Simulation summary

C5H14ClN3 (P21/c), at 4 GPa | optB88-vdW | computed min. direct gap: 4.145 eV
Nb2O5 (niobia) (No. 12), under +2.25% shear between [100] and [010] | HSE06 hybrid DFT | computed min. direct gap: 4.282 eV | hole conductivity effective mass (directional harmonic mean): 1.181 m_e | strain energy Es: 1.066 meV per atom | shear stress τ: 0.862 GPa [measured: unstrained Nb2O5 (orthorhombic T-phase, Pbam): band gap = 3.42 eV (powder, UV-vis spectroscopy)]